Computed values

| compound | space group | functional | volume per atom [Å3/atom] | experiment |
|---|---|---|---|---|
| Ca6Pt5 | C2/m | r2SCAN meta-GGA | 24.7 | - |
| Li2AuGa | F-43m | r2SCAN meta-GGA | 14.7 | volume 14.81 Å³/atom (diffraction) |
| fcc Nd | - | r2SCAN meta-GGA | 35.5 | Nd (P63/mmc): volume 34.18 Å³/atom (diffraction) |
| CdCu2GeS2Te2 | C2 | r2SCAN+rVV10 | 23.6 | - |
| BaBi2Li2 | I4/mmm | r2SCAN meta-GGA | 29.2 | - |
| CaAl2Si2-type BaMg2As2 | P-3m1 | r2SCAN meta-GGA | 27.2 | - |
| Al2Fe5Si | I4/mmm | r2SCAN meta-GGA | 11.8 | - |
| ordered Ag2Mg0.875Cd0.125GeO4 | I-4 | r2SCAN meta-GGA | 13.9 | - |
| Fe2Te2Y5 | Cmcm | r2SCAN meta-GGA | 25.7 | volume 25.20 Å³/atom (diffraction) |
| Al3LaRh2 | P6/mmm | r2SCAN meta-GGA | 18.1 | - |
| Cd12NiTe16Zn3 | Fmm2 | r2SCAN+rVV10 | 32.6 | - |
| ordered Hg0.5Zn0.5SnAs2 | I-4 | r2SCAN+rVV10 | 26.5 | - |